| Compound | System | measured | Theory | Volume [Å³/atom] |
|---|---|---|---|---|
| cubic magnesium stannide | under 3 GPa | Mg2Sn (Fm-3m) at ambient pressure: volume = 25.73 Å³/atom (diffraction) | LDA | 23.6 |